Calculated properties

Within AM05, In4Sb3P (space group P-43m) is found to have a bulk modulus of 45 GPa. Within SevenNet-l3i5 (machine-learned potential), Ti6GaSn (space group P-6m2) is found to have a bulk modulus of 120 GPa. AuAg2Sb (space group P-6m2) was studied in MACE-MPA-0 (machine-learned potential), where its bulk modulus equals 70 GPa. Within MACE-MPA-0 (machine-learned potential), TiZr2S6 (space group Immm) (remark: doubtful: it relaxed to a cell whose proportions differ from the given one's by over 8%) is found to have a bulk modulus of 103 GPa. Within SevenNet-l3i5 (machine-learned potential), SnSiO4 (space group C222_1) is found to have a bulk modulus of 8 GPa. Within PET-MAD-S 1.6 (machine-learned potential), ZrTiV2Si4 (space group Pmmm) is found to have a bulk modulus of 135 GPa. Within DFT-PBE, vacancy-ordered double perovskite Rb2PtBr6 (space group Fm-3m) is found to have a bulk modulus of 10 GPa. In the lab, unstrained CoAl (Pm-3m) shows a bulk modulus of 162 GPa. Within MACE-MPA-0 (machine-learned potential), CoAl (space group Pm-3m) (on the lattice of RhAl) is found to have a bulk modulus of 75 GPa. Within MACE-MPA-0 (machine-learned potential), Sc2GaAlO6 (space group Cm) is found to have a bulk modulus of 122 GPa. infinite-layer CaFeO2 (space group P4/mmm) (on the lattice of CaCuO2) was studied in DFT-PBEsol, where its bulk modulus equals 118 GPa. Within MACE-MPA-0+D3(BJ) (machine-learned potential), Al4Te2SeS (space group P3m1) is found to have a bulk modulus of 31 GPa. Fe2CoPt2Ir3 (space group Pmm2) was studied in PET-OMat-S (machine-learned potential), where its bulk modulus equals 87 GPa. GeSnO2 (space group P4mm) was studied in vdW-DF-cx, where its bulk modulus equals 43 GPa. SnGe (space group P6_3mc) was studied in DFT-PBEsol, where its bulk modulus equals 53 GPa. MgMnSc4Se8 (space group F-43m) was studied in PET-OMat-S (machine-learned potential), where its bulk modulus equals 57 GPa. In2AlSbAs2 (space group Imm2) was studied in PET-OMat-S (machine-learned potential), where its bulk modulus equals 49 GPa.